formula & symmetry & case & functional & remark & result & experiment \\
\hline
ZnV2O4 & I41/amd & +3% biaxial strain in the (001) plane & r2SCAN meta-GGA & - & theoretical band gap 0.0 eV & - \\
triclinic Ba$_{8}$Cu$_{3}$Au$_{3}$Zn$_{2}$ & No. 1 & - & HSE06 hybrid DFT & - & volume 36 Å³ per atom & - \\
FePd9Zn2 & P4/mmm & - & MS-B86bl & - & net magnetic moment 0.4 μB per atom & - \\
trigonal CsTlZn$_{2}$Sb$_{2}$ & No. 164 & - & MACE-MPA-0 (machine-learned potential) & without LO-TO splitting & highest zone-center phonon frequency 184 cm⁻¹ & - \\
tetragonal NbRuIr$_{2}$ & No. 123 & - & r2SCAN meta-GGA & - & density of states within about 0.2 eV of the Fermi level 0.636 states/eV per atom; mean Fermi velocity 5.343 10⁵ m/s; Poisson's ratio (Hill average) 0.256; longitudinal speed of sound in a polycrystal 5.949 km/s; transverse speed of sound in a polycrystal 3.406 km/s; elastic Debye temperature 459.4 K & - \\
orthorhombic IrCo$_{6}$Ni$_{5}$ & No. 65 & +4.5% uniaxial strain along [001], other dimensions held & r2SCAN meta-GGA & - & theoretical band gap 0.0 eV & - \\
tetragonal AgCu$_{3}$Bi$_{3}$ & No. 107 & - & BLYP & - & density of states within about 0.2 eV of the Fermi level 0.399 states/eV per atom & - \\
monoclinic TiZn$_{2}$Al$_{5}$ & No. 12 & +2% biaxial strain in the (010) plane & r2SCAN meta-GGA & - & volume 16 Å³ per atom & - \\
tetragonal YSc$_{2}$InN & No. 123 & +3% biaxial strain in the (100) plane, other dimensions held & r2SCAN meta-GGA & - & mean distance to the nearest neighbour 2.504 Å; shortest distance from In to its first shell of neighbours 3.238 Å; longest distance from In to its first shell of neighbours 3.373 Å & - \\
rhombohedral CoCu$_{2}$In$_{4}$ & No. 166 & - & DFT (PBEsol) & - & net magnetic moment 0.1 μB per atom & - \\
trigonal Ba$_{2}$Li$_{6}$In & No. 164 & -3% uniaxial strain along [0001] & DFT (PBEsol) & - & theoretical band gap 0.0 eV & - \\
trigonal Mg$_{3}$Nb$_{6}$O$_{11}$ & No. 164 & +1.5% biaxial strain in the (10-10) plane, other dimensions held & HSE06 hybrid DFT & - & mean distance to the nearest neighbour 2.059 Å; shortest distance from Mg to its first shell of neighbours 2.010 Å; longest distance from Mg to its first shell of neighbours 2.110 Å & - \\
orthorhombic LiHg$_{2}$InS$_{4}$ & No. 31 & - & DFT (PBEsol) & - & mean electron effective mass 0.15 electron masses & - \\
B2 NiMn & - & +1% biaxial strain in the (001) plane & MEAM (force field) & - & volume 12 Å³ per atom & unstrained NiMn (Pm-3m): volume = 13.23 Å³/atom (diffraction) \\
Zr2TiSe3Te3 & P3m1 & - & PBEsol+DMFT & - & largest lasting moment of a d shell in the paramagnet 0.095 μB; largest instantaneous moment of a d shell 1.520 μB; mass enhancement of the quasiparticles 1.074 & - \\
BaGe4O9 & P321 & -1.6% biaxial strain in the (11-20) plane & DFT (PBEsol) & doubtful: the cell isn't fully relaxed & lowest optical phonon at the zone centre (negative if imaginary) 49.27 cm⁻¹; mean electronic relative permittivity 3.551; long-wavelength refractive index (mean over directions) 1.884 & unstrained BaGe4O9 (P321): refractive index = 1.797 (at 589 nm, in the basal plane, polarizing microscope) \\